- MgZn3SeTe3 (Cm), (010) slab, 8.5 Å film: HSE06 CBM depth below vacuum 3.17 eV
- Ti8Al3Ga3 (C2/m): vdW-DF2 (remark: doubtful: it includes the strain energy of another functional's geometry) energy relative to the composition-weighted average of Ti4Al3 and Ti4Ga3 in their P6/mmm forms -9.361 meV per atom
- CaHfO3 (R-3): r2SCAN+D3(BJ)-ATM calculated band gap E_g 5.67 eV
- Hf2ZrS4Se2 (P3m1), Br substituting for Se (next to 3 Hf), 1 in 8: r2SCAN+D3(BJ) substitution energy -0.02 eV
- vacancy-ordered double perovskite cesium tellurium chloride, (111) slab, 6.0 Å film: PBEsol CBM depth below vacuum 3.29 eV
- Nb4GeSe8 (F-43m), (001) surface, 10.4 Å film: HSE12 calculated band gap E_g 0.91 eV
- In2GaTe3 (C2/m): MACE-MPA-0 (machine-learned potential) (remark: without LO-TO splitting) maximum zone-center phonon frequency (no LO-TO splitting) 112 cm⁻¹
- Ta2AlC MAX phase: PBEsol mean density of states in a window of roughly ±0.4 eV centred on E_F 0.310 states/eV per atom
- Hf4NbC2N3 (Cm), (010) slab, 6.8 Å film: r2SCAN+D3(BJ) surface energy σ 2.03 J/m²
- Pb2HgS3 (C2/m), (100) surface, 6.0 Å film: PBEsol VBM depth below vacuum 4.38 eV
- NbCr2Se6 (C2/m): rVV10 (remark: without LO-TO splitting) maximum zone-center phonon frequency (no LO-TO splitting) 263 cm⁻¹
- zinc silicate (Zn2SiO4) (I-42d), tellurium at the zinc position, 1 in 8: HSE06 (remark: doubtful: it includes the strain energy of another functional's geometry) substitution energy 5.02 eV
- MoNi4 (C2/m): PBEsol cell volume per atom 11.5 Å³ per atom [experimental value: MoNi4 (I4/m): volume = 11.66 Å³/atom (diffraction)]
- Ti3MoCo2 (P4/mmm): HSE06 mean density of states in a window of roughly ±0.2 eV centred on E_F 0.627 states/eV per atom
- Nb4Mn5Al (P4/mmm), neutral vacancy on the manganese sublattice (next to 6 Mn and 8 Nb), 40-atom cell: r²SCAN (remark: doubtful) M_tot per cell 23.67 μB
- LaPtAl (Pnma): r2SCAN-L mean density of states in a window of roughly ±0.4 eV centred on E_F 0.533 states/eV per atom